Computed values

EuZn2Ge2 (P4/nmm), +1.5% biaxial strain in the (110) plane / PBEsol / ε⊥ (normal to the (110) plane): -0.970 %
Sn2Ge5C (No. 156) / GFN1-xTB (tight binding) / bulk modulus: 74 GPa
TiNi3Li3O8 (No. 15) / PBE+U / total magnetic moment per atom: 0.20 μB per atom
Co2NiRu (No. 123), at 6 GPa / PBE (remark: doubtful) / total magnetic moment per atom: 1.19 μB per atom
YGaAl2N4 (P-42m) / PW91 / hole effective mass mh* harmonically averaged over directions: 1.541 mₑ
calcium hydride fluoride (No. 216) / TPSS (remark: doubtful) / conduction-band effective mass: 2.82 mₑ
Sn3TiO8 (No. 71) / r2SCAN / V/N: 11.7 A^3/atom
SnZrSe4, nanosheet, +4.8% uniaxial strain in its plane, at right angles to a shortest lattice vector / PBEsol / in-plane strain perpendicular to the loading direction: -0.806 %
VC (Fm-3m), on the lattice of TiC / r2SCAN (remark: without LO-TO splitting) / highest-frequency Γ mode without LO–TO splitting: 381 1/cm
TaTiC2 (No. 25) / PBE (remark: doubtful: it includes the strain energy of another functional's geometry) / formation energy from the elements: -0.19 eV per atom
Hf3N2O3 (Cmcm) / r2SCAN / V/N: 13.9 A^3/atom
GeSi4C7 (P-6), +1.5% shear strain between [11-20] and [1-100] / PBE+D3 (remark: doubtful: the gap is so narrow that the bands may be inverted) / hole effective mass mh* harmonically averaged over directions: 0.135 mₑ
AsGaS2Te (No. 44) / PBEsol / V/N: 26.3 A^3/atom
Mo2WSi6 (No. 21), -0.8% uniaxial strain along [001] / r2SCAN / first-shell Si bond distance (max.): 2.685 Å / ⟨ε⊥⟩: 0.213 %
CsSb2Se6 (Fd-3m) / LDA / calculated band gap Eg: 0.00 eV
Co6WTa (No. 187) / PBEsol / density of states within about 0.2 eV of the Fermi energy: 0.935 states/eV per atom
Zr2TiHfO8 (No. 111), -1.5% uniaxial strain along [001] / PBE (remark: doubtful) / hole effective mass mh* harmonically averaged over directions: 2.371 mₑ
B2 AlSc, -0.5% biaxial strain in the (001) plane / MACE-MPA-0 (machine-learned potential) / V/N: 19.5 A^3/atom
GaSb (Immm) / PET-OMat-S (machine-learned potential) / formation energy from the elements: 0.05 eV per atom [measured: GaSb (F-43m): formation enthalpy -41.8 kJ/mol (298 K)]
Pt2GePb (No. 31) / LDA / density of states within about 0.2 eV of the Fermi energy: 0.338 states/eV per atom
Cs2Ag2TiTe4 (P42/mcm) / PET-MAD-S 1.6 (machine-learned potential) / lowest ω_opt(Γ) (< 0 if imaginary): 25.30 1/cm
Al2Mg2Ca (No. 8) / PBEsol / V/N: 24.0 A^3/atom
ScFeGe (P-62m) / PET-OMat-S (machine-learned potential) / V/N: 16.0 A^3/atom
SnNbBa2O6 (No. 123), -2.25% biaxial strain in the (001) plane, other dimensions held / PBE / calculated band gap Eg: 0.00 eV
VNb3C2 (No. 156), +1.2% shear strain between [0001] and [11-20] / PBE (remark: without LO-TO splitting) / highest-frequency Γ mode without LO–TO splitting: 630 1/cm
PdCuNaH4 (No. 119) / LDA / calculated band gap Eg: 0.00 eV
body-centered tetragonal indium / PBEsol / V/N: 26.0 A^3/atom [measured: volume 26.02 Å³/atom (diffraction)]
Nb7TaC8 (No. 10), +1% biaxial strain in the (001) plane / PBEsol / density of states within about 0.4 eV of the Fermi energy: 0.360 states/eV per atom / E_strain: 4.102 meV/atom / average in-plane normal stress (+ tensile, − compressive): 6.021 GPa
GaCuAsCl (No. 24) / PBE+D2 / calculated band gap Eg: 0.20 eV
trigonal tellurium / LDA / elastic stiffness constant C44: 49.20 GPa / ν (Hill average): 0.239 / polycrystalline longitudinal sound velocity: 3.330 km s⁻¹ / polycrystalline transverse sound velocity: 1.949 km s⁻¹ / ΘD (elastic): 202.4 K [measured: C44 31.3 GPa (single crystal, 295 K, sound velocity), Poisson's ratio 0.33 (hexagonal), longitudinal speed of sound 2610 m/s, transverse speed of sound 1.41 km/s (polycrystal, 98% dense, ultrasonic pulse-echo), Debye temperature 153 K (low-temperature value)]
aluminum phosphide (No. 194) / HSE06 / calculated band gap Eg: 1.56 eV [measured: AlP (F-43m): band gap 2.45 eV (300 K)]
zinc pyroarsenate (No. 12) / MS2 / calculated direct band gap: 2.704 eV